PBE+D3(BJ) gives P substituting for Te (site 2 of 5) in BiSb3SeTe5 in Cm (1 in 15) (remark: doubtful) a lattice constant c of 19.88 angstrom.
r2SCAN meta-GGA gives Cd3HgMgSe5 in Cm a calculated band gap of 0.95 eV.
PET-MAD-S 1.6+D3(BJ) (machine-learned potential) predicts that bismuth antimonide (11-20) in R3m (d_slab = 8.8 Å) has a surface energy per unit area of 0.50 J m-2.
DFT-LDA gives a two-dimensional (2D) nanosheet of SeTeW in P-3m1 (1L) (remark: doubtful: it includes the strain energy of another functional's geometry) a formation energy of -0.28 eV per atom.
DFT-LDA gives zinc blende GeSi (1 1 0) (hydrogen-terminated film, 9.8 Å thick) a γ (relative to bulk and molecular H2) of 0.061 J m-2.
GGA-PBEsol predicts that the S_P defect (next to 3 Al and 1 In) in CuPt-ordered AlInP2 (on 1 of 14 sublattice sites) has an a of 4.001 angstrom, a lattice constant c of 19.75 angstrom, a mean dopant–neighbour distance over the 4 closest atoms of 2.527 angstrom and a volume change per atom of 0.110 %.
GGA-PBE gives the Pt_Ru^{0} defect in Pt2Ru in Immm (27-atom supercell, Pt-rich conditions) a formation energy of 0.03 eV.
GGA-PBE gives Al3AsPSb (0 1 0) in Cm (d_slab = 6.1 Å) (remark: doubtful: it includes the strain energy of another functional's geometry) a surface energy per unit area of 0.73 J m-2.
PBE0@PBE predicts that tetragonal zirconium dioxide (1 0 0) (d_slab = 7.2 Å) has a calculated band gap of 6.19 eV. In experiments on bulk ZrO2 (tetragonal, P42/nmc), the band gap is 5.8 eV.
PBE+D3(BJ) gives the (11-20) surface of MgCdZn2S4 in P3m1 (7.8 Å film) an electron affinity of 3.67 eV.
PBE+D3(BJ) gives a two-dimensional (2D) nanosheet of I4PbSn in P2/m (3 ML) a cleavage energy of 0.21 J m-2.
GGA-PBE gives a neutral N interstitial in TiTaNbC3 in P3m1 (24-atom cell) a DOS within ~0.4 eV of E_F of 0.309 states/eV per atom.
GGA-PBEsol predicts that RhRu (0 0 1) in C2/m (d_slab = 8.2 Å) has a DOS within ~0.2 eV of E_F of 1.391 states/eV per atom.
rev-vdW-DF2 predicts that a two-dimensional (2D) nanosheet of stannous oxide in Pmn2_1 (1L) has an electron affinity of 3.03 eV. Measurements on SnO (P4/nmm) find an electron affinity of 3.8 eV (printed film about 4 nm thick, UPS).
GGA-PBEsol gives orthorhombic tridymite (silicon dioxide) in C222_1 an a of 5.000 angstrom, a unit-cell edge length b of 8.881 angstrom and a lattice constant c of 8.310 angstrom. Measurements on it find a = 5.034, b = 8.755, c = 8.212 Å (diffraction, on the paper's own axes).
GGA-PBEsol gives thallium gallium telluride (1 0 1) in I4/mcm (d_slab = 7.9 Å) an electron affinity of 3.92 eV.
PET-OMat-S (machine-learned potential) gives the Zn_Al defect (next to 6 Al, 1 Cu and 4 Pt) in Al3CuPt in P-3m1 (on 1 of 18 sublattice sites) a ΔE_sub of 0.47 eV.
GGA-PBEsol gives the As_Sn defect (6-fold site) in Sn7Zr10 in P-31m (on 1 of 14 sublattice sites) a ΔE_sub of -2.47 eV.
r2SCAN meta-GGA gives Ni2S2Tl (1 0 1) in I4/mmm (d_slab = 3.6 Å) (remark: doubtful: it includes the strain energy of another functional's geometry) a surface energy per unit area of 0.41 J m-2.
MACE-MPA-0+D3(BJ) (machine-learned potential) predicts that I2O6S in C2/c has a volume of 16.7 Å^3/atom.
PBEsol+D3(BJ) predicts that zinc(II) selenide (1 1 0) (d_slab = 18.3 Å) has an E_vac − E_VBM of 5.71 eV. In experiments on it, the ionisation energy is 6.82 eV ((110) face).
DFT-LDA gives NbSi4Ti (1 1 0) in F222 (d_slab = 4.2 Å) a DOS within ~0.2 eV of E_F of 0.767 states/eV per atom.
DFT-LDA predicts that the V_K^{0} defect (12-fold site) in K3NbO8 in I-42m (24-atom host supercell) has a total spin magnetic moment of the cell of 0.999 μB and a largest atomic spin magnetic moment of 0.099 μB.
PET-OMat-S+D3(BJ) (machine-learned potential) predicts that the S_Se defect in antimony selenoiodide in Pnma (on 1 of 8 sublattice sites) has a ΔE_sub of -0.17 eV.